With N12-SX, we obtain for kesterite CZTS a calculated largest spacing between adjacent energy levels near the Fermi level of 1.354 eV and a calculated gap between the highest occupied and lowest unoccupied levels of 1.354 eV.
With DFT (PBEsol), we obtain for a neutral Cd vacancy (site 7 of 7) in Cd7S3SeTe3 (R3m) (42-atom cell) (remark: doubtful: the moment doesn't fit the electron count, so bands are partly filled on this k-mesh) a calculated largest spacing between adjacent energy levels near the Fermi level of 0.352 eV and a calculated gap between the highest occupied and lowest unoccupied levels of 0.000 eV.
Calculations on a substitutional beryllium impurity at the zinc site in zinc telluride (P6422) (1-in-12 replacement) with hybrid DFT (HSE06) yield a calculated largest spacing between adjacent energy levels near the Fermi level of 1.408 eV and a calculated gap between the highest occupied and lowest unoccupied levels of 1.408 eV. Experimentally, undoped ZnTe (F-43m) has a band gap of 2.26 eV (bulk).
With HSEsol+SOC, we obtain for Nb4AsP3 (Pc) a calculated largest spacing between adjacent energy levels near the Fermi level of 0.284 eV.
Calculations on a substitutional carbon impurity at the silicon site in zircon-type ZrSiO4 (C doping level: 12.5%) with DFT (PBEsol) yield a calculated largest spacing between adjacent energy levels near the Fermi level of 4.396 eV and a calculated gap between the highest occupied and lowest unoccupied levels of 4.396 eV. Experiment gives undoped ZrSiO4 (body-centred tetragonal, I41/amd) a band gap of 6.5 eV (approximate experimental value).
Calculations on a substitutional oxygen impurity at the nitrogen site (next to 1 Al and 3 Ga) in InGa3Al2N6 (P31m) (1-in-18 replacement) with hybrid DFT (HSE06) yield a calculated largest spacing between adjacent energy levels near the Fermi level of 2.950 eV and a calculated gap between the highest occupied and lowest unoccupied levels of 0.000 eV.
With HSE06+D3(BJ), we obtain for Ag2BC11F10 (Cm) (close pair) a calculated largest spacing between adjacent energy levels near the Fermi level of 2.190 eV and a calculated gap between the highest occupied and lowest unoccupied levels of 1.966 eV.
With hybrid DFT (HSE06), we obtain for neutral antisite silver on the yttrium sublattice (site 1 of 2) in NaY2AgSe4 (P2/m) (32-atom simulation cell) a calculated largest spacing between adjacent energy levels near the Fermi level of 1.959 eV and a calculated gap between the highest occupied and lowest unoccupied levels of 0.000 eV.
Calculations on a substitutional arsenic impurity at the nitrogen site (next to 1 Ge and 3 Si) in SnGe2Si3N8 (R-3m) (1-in-16 replacement) with hybrid DFT (HSE06) yield a calculated largest spacing between adjacent energy levels near the Fermi level of 1.138 eV and a calculated gap between the highest occupied and lowest unoccupied levels of 1.138 eV.
Calculations on a substitutional sodium impurity at the potassium site in K2CuSb (Cmcm) (1-in-16 replacement) with hybrid DFT (HSE06) yield a calculated largest spacing between adjacent energy levels near the Fermi level of 1.695 eV and a calculated gap between the highest occupied and lowest unoccupied levels of 1.695 eV.
With HSE03, we obtain for MgLa2GeO6 (R-3) a calculated largest spacing between adjacent energy levels near the Fermi level of 5.741 eV and a calculated gap between the highest occupied and lowest unoccupied levels of 5.741 eV.
Calculations on a substitutional iron impurity at the indium site (site 3 of 6) in In3PAs2 (Pm) (Fe doping level: 8.33%) with hybrid DFT (HSE06) yield a calculated largest spacing between adjacent energy levels near the Fermi level of 0.612 eV, a calculated gap between the highest occupied and lowest unoccupied levels of 0.612 eV, a total spin moment ms of the cell of 5 μ_B and a largest atomic spin magnetic moment of 3.842 μ_B. In experiments on undoped In3PAs2 (alloy, F-43m), the band gap is 0.7 eV (0 K, transmission edge and photoluminescence).
With GW (G₀W₀@r2SCAN), we obtain for Tl2ZrS3 (P21/m) a calculated largest spacing between adjacent energy levels near the Fermi level of 1.535 eV and a calculated gap between the highest occupied and lowest unoccupied levels of 1.535 eV.
Calculations on In5GaP4Sb2 (C222) with hybrid DFT (HSE06) yield a calculated largest spacing between adjacent energy levels near the Fermi level of 0.689 eV and a calculated gap between the highest occupied and lowest unoccupied levels of 0.689 eV.
With hybrid DFT (HSE06), we obtain for K substituting for La in tetragonal LaVO4 (I41/amd) (1 in 6) a calculated largest spacing between adjacent energy levels near the Fermi level of 3.274 eV and a calculated gap between the highest occupied and lowest unoccupied levels of 1.086 eV. As measured, undoped LaVO4 (monoclinic monazite, P21/c) has a band gap of 3.5 eV (powder).
Calculations on a substitutional mercury impurity at the bismuth site in GeBi2Te4 (R-3m) (Hg doping level: 12.5%) with r2SCAN+rVV10 yield a calculated largest spacing between adjacent energy levels near the Fermi level of 0.917 eV and a calculated gap between the highest occupied and lowest unoccupied levels of 0.000 eV. Experimentally, undoped GeBi2Te4 (R-3m) has a band gap of 0.2 eV (0 K).